Lattice constant a: theory against experiment

Cu2Al3 (P-3m1)
- calculated, DFT-r2SCAN: 4.1 Å
- calculated, DFT-PBE: 4.143 Å
- calculated, DFT-PBEsol: 4.098 Å
- lab: 4.106 Å (powder)

antifluorite Mg2Sn
- calculated, DFT (LDA): 6.663 Å
- calculated, DFT-PBE: 6.81 Å
- calculated, DFT-PBEsol: 6.742 Å
- calculated, DFT-HSE06: 6.761 Å
- calculated, DFT-r2SCAN: 6.75 Å
- lab: 6.765 Å (antifluorite, 298 K)
- lab: 6.77 Å (fluorite type)
- lab: 6.76 Å (cF12)

EuPd3 (Pm-3m)
- calculated, DFT-PBEsol: 4.098 Å
- lab: 4.1 Å (Cu3Au type)

Er3AlN (Pm-3m)
- calculated, DFT-PBEsol: 4.72 Å
- lab: 4.698 Å (X-ray powder diffraction)

calcite-type GaBO3
- calculated, DFT (LDA): 4.545 Å
- calculated, DFT-PBEsol: 4.59 Å
- calculated, DFT-PBE: 4.628 Å
- calculated, PBE0: 4.567 Å
- calculated, DFT-HSE06: 4.571 Å
- lab: 4.566 Å (single crystal, 100 K, single-crystal X-ray diffraction)
- lab: 4.571 Å (single crystal, 293 K, single-crystal X-ray diffraction)

sulvanite-type Cu3TaSe4 (P-43m)
- calculated, DFT-r2SCAN: 5.667 Å
- calculated, DFT-PBE: 5.738 Å
- lab: 5.661 Å (single crystal, 298 K, single-crystal X-ray diffraction)
- lab: 5.664 Å (powder)
- lab: 5.662 Å (powder, X-ray diffraction)

Ba5Sb3 (P63/mcm)
- calculated, DFT-r2SCAN: 10.12 Å
- lab: 9.97 Å (Mn5Si3 type, X-ray diffraction)

anti-K2NiF4-type Ca4Bi2O
- calculated, DFT-PBE: 4.766 Å
- calculated, DFT-HSE06: 4.738 Å
- calculated, DFT-PBEsol: 4.695 Å
- calculated, DFT-r2SCAN: 4.743 Å
- lab: 4.719 Å

URhSb (F-43m)
- calculated, DFT-PBEsol: 6.467 Å
- lab: 6.531 Å (MgAgAs type, powder, X-ray diffraction)

CaCN2 (R-3m)
- calculated, DFT-PBE: 3.722 Å
- calculated, DFT-PBEsol: 3.657 Å
- calculated, DFT-r2SCAN: 3.689 Å
- lab: 3.67 Å (CsCl2I type)

AgInSe2 (R-3m)
- calculated, DFT-PBEsol: 3.94 Å
- calculated, DFT-r2SCAN: 3.965 Å
- lab: 3.947 Å (α-NaFeO2 type, 300 K, high-pressure phase, metastable at 1 bar)

Cs3NbO8 (I-42m)
- calculated, DFT-r2SCAN: 7.438 Å
- calculated, DFT-PBE: 7.516 Å
- calculated, DFT-HSE06: 7.45 Å
- calculated, DFT-PBEsol: 7.372 Å
- lab: 7.395 Å (powder X-ray diffraction)